Simulation summary

Hg2O (C2/c) was studied in r²SCAN, where its atomic volume equals 20.5 Å^3/atom.

Within r²SCAN+rVV10, Na2MgSnS4 (P2/m) is found to have an atomic volume of 20.0 Å^3/atom.

Within r²SCAN+rVV10, Sn5S2Br6 (C2/m) is found to have an atomic volume of 29.6 Å^3/atom.

Within HSE, NaYMo2O8 (I-4) is found to have an atomic volume of 12.7 Å^3/atom.

Within r²SCAN, CsAuZn (P4/nmm) is found to have an atomic volume of 30.6 Å^3/atom.

LiBeAs (P4/nmm) was studied in rev-vdW-DF2, where its atomic volume equals 14.3 Å^3/atom. Measurements on it find a volume of 14.57 Å³/atom (diffraction).

Cs3Tl(TeO3)2 (P3) was studied in r²SCAN, where its atomic volume equals 25.5 Å^3/atom.

Within r²SCAN, Na2(BF4)(BH4) (P3m1) is found to have an atomic volume of 11.9 Å^3/atom.

Within r²SCAN, BeZnSn2As4 (I-4) is found to have an atomic volume of 23.7 Å^3/atom.

CsSbO(OH)4 (I-4) was studied in HSE, where its atomic volume equals 12.1 Å^3/atom.

Within GGA-PBEsol, ZnSi5P4 (I4/m) is found to have an atomic volume of 15.2 Å^3/atom.

Within r²SCAN+D4, LiAu2PS4 (I222) is found to have an atomic volume of 20.8 Å^3/atom.

GaTeCl (Cmc21) was studied in r²SCAN+rVV10, where its atomic volume equals 28.7 Å^3/atom. Experiment gives GaTeCl (Pnnm) a volume of 28.80 Å³/atom (diffraction).

Ba2AuGa (R3m) was studied in r²SCAN, where its atomic volume equals 41.4 Å^3/atom.

elpasolite Rb2KGaF6 (Fm-3m) was studied in r²SCAN, where its atomic volume equals 17.0 Å^3/atom.

orthorhombic perovskite TmScO3 was studied in r²SCAN, where its atomic volume equals 11.9 Å^3/atom.

Zr6Sb2Se (P-62m) was studied in r²SCAN, where its atomic volume equals 21.6 Å^3/atom.

Li2CuPb (F-43m) was studied in r²SCAN, where its atomic volume equals 16.3 Å^3/atom.

GeBrF3 (I4mm) was studied in rev-vdW-DF2, where its atomic volume equals 18.5 Å^3/atom.

monoclinic BaBiO3 (C2/m) was studied in r²SCAN+rVV10, where its atomic volume equals 16.4 Å^3/atom. Measurements on it find a volume of 16.35 Å³/atom (diffraction).

Within r²SCAN, BaAuH (R-3m) is found to have an atomic volume of 25.8 Å^3/atom.

PdGaSb (F-43m) was studied in r²SCAN, where its atomic volume equals 20.4 Å^3/atom.

TiCuGa (P6_3/mmc) was studied in r²SCAN, where its atomic volume equals 14.3 Å^3/atom.

α-YSF (P4/nmm) was studied in r²SCAN, where its atomic volume equals 16.2 Å^3/atom. Experiment gives YSF (P63/mmc) a volume of 19.88 Å³/atom (diffraction).